Calculated properties

At the r2SCANh level, LiLu2NbO6 in No. 146 shows a calculated lowest direct bandgap of 5.42 eV and a mass density of 7.25 g/cm^3. According to hybrid DFT (HSE06), RbAg2AsO4 in I-42m has a calculated lowest direct bandgap of 2.86 eV, a mass density of 5.58 g/cm^3 and an energy relative to competing phases of -23 meV per atom. According to hybrid DFT (HSE06), Bi2O2BrCl in No. 99 has a calculated lowest direct bandgap of 3.68 eV. At the hybrid DFT (HSE06) level, CaBe2N2 in I4/mcm shows a calculated lowest direct bandgap of 3.79 eV. According to r2SCAN+rVV10, LiBaAs in No. 187 has a calculated lowest direct bandgap of 0.95 eV. At the r2SCAN+D4 level, (H3O)Cl5 in No. 8 shows a calculated lowest direct bandgap of 2.39 eV. At the hybrid DFT (HSE06) level, CsPF6 in No. 148 shows a calculated lowest direct bandgap of 10.01 eV. According to r2SCAN+U, RbNiO2 in Ima2 has a calculated lowest direct bandgap of 1.87 eV. According to DFT-PBE, SrLu2O4 in No. 63 has a calculated lowest direct bandgap of 3.16 eV. According to hybrid DFT (HSE06), hexagonal CdTe has a calculated lowest direct bandgap of 1.61 eV. Experimentally, CdTe (P63mc) has a band gap of 1.47 eV (film, UV-Vis absorption). At the hybrid DFT (HSE06) level, KNa5Bi2 in No. 160 shows a calculated lowest direct bandgap of 0.14 eV. According to hybrid DFT (HSE06), TaNbS2Cl6 in No. 2 has a calculated lowest direct bandgap of 2.59 eV. At the hybrid DFT (HSE06) level, Pd2Th3O8 in No. 139 shows a calculated lowest direct bandgap of 2.83 eV. According to hybrid DFT (HSE06), RbCr3O8 in No. 12 has a calculated lowest direct bandgap of 3.15 eV. According to HSEsol, Li3BiF6 in P63/m has a calculated lowest direct bandgap of 6.74 eV, a calculated Eg (with SOC) of 5.18 eV, a mass density of 4.78 g/cm^3 and an energy relative to competing phases of 65 meV per atom. According to hybrid DFT (HSE06), Be2PtS3 in No. 131 has a calculated lowest direct bandgap of 2.64 eV.